Task: estimate the TASK result for 3R-copper(I) gallium oxide.
Answer: theoretical widest gap near the Fermi level 1.689 eV and theoretical gap between filled and empty levels 1.689 eV
Experiment gives CuGaO2 (R-3m) a band gap of 2.55 eV (powder, optical absorption).

Q: What does r²SCAN give for gold on the cobalt site (Au_Co) in L12 VCo3 (on 1 of 24 sublattice sites)?
A: The density of states within about 0.4 eV of the Fermi level is 0.815 states/eV per atom.

Task: estimate the PBEsol result for Hf4Ru7Ge6 (space group Im-3m).
Answer: density of states within about 0.4 eV of the Fermi level 0.560 states/eV per atom

Q: What does rev-vdW-DF2 give for lead on the arsenic site (Pb_As) (4-fold site) in Ca2TiRh4As3 (space group P-4m2, #115) (on 1 of 9 sublattice sites)?
A: The density of states within about 0.4 eV of the Fermi level is 0.648 states/eV per atom.

Q: What does r²SCAN give for Hf3Pd2Al3 (space group P-62m, #189)?
A: The lattice constant a is 7.121 Å, the lattice constant c is 3.326 Å, the density is 9.427 g/cm³, the mean distance to the nearest neighbour is 2.760 Å and the mean distance from Hf to its 12 nearest neighbours is 2.981 Å.

Q: What does r²SCAN+D3(BJ)-ATM give for silicon on the boron site (Si_B) in a sheet of boron monoselenide (BSe) (on 1 of 32 sublattice sites) (remark: doubtful: it includes the strain energy of another functional's geometry)?
A: The substitution energy is 2.45 eV.

Task: estimate the PBEsol result for the Ba2HgAsSb(010) surface (space group P2_1/m, #11) (thickness t = 7.1 Å).
Answer: surface energy 0.61 J/m²

Task: estimate the PBEsol result for CsCl-type TmCd.
Answer: density of states within about 0.2 eV of the Fermi level 4.410 states/eV per atom, mean Fermi velocity 0.867 10⁵ m/s, spin polarisation near the Fermi level -86.46 % and largest spin moment on one atom 1.287 μB

Q: What does PBEsol give for cupric molybdate-III (remark: not the ground state)?
A: The density of states within about 0.4 eV of the Fermi level is 0.228 states/eV per atom, the spin polarisation near the Fermi level is -15.15 % and the largest spin moment on one atom is 0.540 μB.

Q: What does r²SCAN give for the NaTl2CrCl6(11-20) surface (space group P-3m1, #164) (thickness t = 10.3 Å)?
A: The electron affinity is 4.48 eV.

Q: What does PBEsol give for a (110)-oriented slab of TmTl (approximately 11 Å thick)?
A: The density of states within about 0.2 eV of the Fermi level is 4.975 states/eV per atom, the spin polarisation near the Fermi level is -86.21 % and the largest spin moment on one atom is 1.250 μB.

Task: estimate the r²SCAN result for a neutral vacancy on the tungsten sublattice (V_W) in WMoC (space group P-3m1, #164) (24-site supercell).
Answer: mean outward shift of the defect site's first shell of neighbours -0.056 Å and largest shift of a host atom 0.075 Å

Task: estimate the PBEsol result for PdAuSb4 (space group P4/mmm).
Answer: volume 24.5 Å³ per atom

Task: estimate the HSE06 result for a (001)-oriented slab of RhPt3In (~8 Å slab cut parallel to {110} of the tetragonal parent structure, with Ga occupying the outermost In sites) (remark: doubtful: this k-mesh is coarse for a metal).
Answer: work function 5.21 eV

Task: estimate the r²SCAN result for a sheet of Pb2CdO2I2 (space group C2/m) (1 layer).
Answer: electron affinity 2.87 eV

Task: estimate the TM result for the ordered Hg0.5Zn0.5Se0.5Te0.5(100) surface (space group Pmn2_1, #31) (thickness t = 4.3 Å) (remark: doubtful: it includes the strain energy of another functional's geometry).
Answer: surface energy 0.23 J/m²

Q: What does r²SCAN give for nitrogen on the oxygen site (N_O) (next to 1 Bi and 2 Ga) in GaBiO4 (space group Cmmm, #65) (on 1 of 16 sublattice sites)?
A: The net spin moment of the cell is 1 μB and the largest spin moment on one atom is 0.660 μB.

Task: estimate the r²SCAN result for a substitutional calcium dopant (Ca_Ag) (site 2 of 2) in 4H-metallic silver (space group P6_3/mmc, #194) (on 1 of 36 sublattice sites).
Answer: lattice constant a 2.919 Å, lattice constant c 9.542 Å, mean distance from the doped site to its 12 nearest neighbours 2.979 Å and change in volume per atom 1.643 %

Q: What does PBEsol give for the HfCrP(10-10) surface (space group P-62m, #189) (thickness t = 22.7 Å)?
A: The density of states within about 0.2 eV of the Fermi level is 0.656 states/eV per atom, the spin polarisation near the Fermi level is -8.06 % and the largest spin moment on one atom is 1.786 μB.

Q: What does HISS give for a neutral Pd-on-Nb antisite in TiNbPdZn (space group P4mm) (32-atom cell) (remark: doubtful: the average over energy may be far from the value at the Fermi level itself, and can even change the other way)?
A: The density of states within about 0.4 eV of the Fermi level is 0.447 states/eV per atom.

Task: estimate the HSEsol result for ScCoNiGe2 (space group I-4m2).
Answer: theoretical band gap 0.00 eV

Task: estimate the TASK result for ordered Cd0.75Zn0.25S (space group P-4m2, #115).
Answer: theoretical widest gap near the Fermi level 2.776 eV and theoretical gap between filled and empty levels 2.776 eV

Q: What does r²SCAN+rVV10 give for a neutral Al vacancy (11-fold site) in Ag2Cu3Al8 (space group Cmmm) (26-atom cell, from the pure elements)?
A: The formation energy is 0.53 eV.

Task: estimate the PET-OMat-S (machine-learned potential) result for Y2ScRh3 (space group Cmmm) (remark: without LO-TO splitting).
Answer: highest zone-center phonon frequency 228 cm⁻¹